Computed values

crystal & space group & theory & result & measured \\
\hline
C40 tantalum digermanide & - & DFT-r2SCAN & volume 16.0 Å³ per atom & volume 15.79 Å³/atom (diffraction) \\
Ba-Ca-Ag-Zn compound BaCaAg2Zn2 & P-3m1 & DFT-r2SCAN & bulk modulus 41 GPa & - \\
lanthanum actinium aluminum oxide (LaAc3Al4O12) & R-3m & DFT-r2SCAN & mean Bader basin volume (La) 17.0 Å³; mean Bader basin volume (Al) 3.2 Å³; mean Bader basin volume (Ac) 18.5 Å³; mean Bader basin volume (O) 11.8 Å³ & - \\
V-Mn-Al compound VMnAl2 & F-43m & DFT-r2SCAN & plasma frequency 2.57 eV; rms Fermi velocity 2.61 ×10⁵ m/s; resistivity times mean free path 23.8 ×10⁻¹⁶ Ω m²; spin polarisation of current 40 % & - \\
Nb-Cr-Mn-Al compound NbCrMnAl & F-43m & r2SCAN + SOC & orbital moments (spins along a, Nb) -0.016 μB; orbital moments (spins along a, Cr) -0.012 μB; orbital moments (spins along a, Mn) 0.008 μB; orbital moments (spins along a, Al) 0.003 μB & - \\
calcium tin germanide (Ca2SnGe2) & P4/mbm & DFT-r2SCAN & absorption of a small sphere in water (400 to 700 nm) 15 μm²/μm³; absorption of a small sphere in water (700 to 1350 nm) 8.2 μm²/μm³ & - \\
Y-Co-Ga compound YCoGa2 & Cmmm & DFT-r2SCAN & mean Bader charge (Y) 1.71 e; mean Bader charge (Co) -0.68 e; mean Bader charge (Ga) -0.51 e & - \\
Pt2AgAu & R-3m & DFT-r2SCAN & interband ε2 (3 eV) 10; interband ε2 (5 eV) 5.0 & - \\
Y-Pt compound Y3Pt5 & Cmmm & DFT-r2SCAN & absorption of a small sphere in water (400 to 700 nm) 18 μm²/μm³; absorption of a small sphere in water (700 to 1350 nm) 4.6 μm²/μm³ & - \\
hafnium copper telluride (Hf6CuTe2) & P-62m & DFT-r2SCAN & field gradient Vzz (Cu) -5.08 ×10²¹ V/m²; field gradient's asymmetry (Cu) 0.00; quadrupole coupling size (Cu) 27.0 MHz; highest NQR line (Cu) 13.5 MHz; field gradient Vzz (Te) -3.64 ×10²¹ V/m²; field gradient's asymmetry (Te) 0.00 & - \\
Ir-Be compound IrBe2 & Cmcm & DFT-r2SCAN & interband ε2 (3 eV) 13; interband ε2 (5 eV) 8.9 & - \\
Rh-Pt-Zn-Ga compound RhPtZnGa & Pmmm & DFT-r2SCAN & states at the Fermi level per eV per atom of its element (Rh 4d) 0.36; states at the Fermi level per eV per atom of its element (Pt 5d) 0.14; states at the Fermi level per eV per atom of its element (Zn 3d) 0.007; states at the Fermi level per eV per atom of its element (Ga 4s) 0.054; states at the Fermi level per eV per atom of its element (Ga 4p) 0.16 & - \\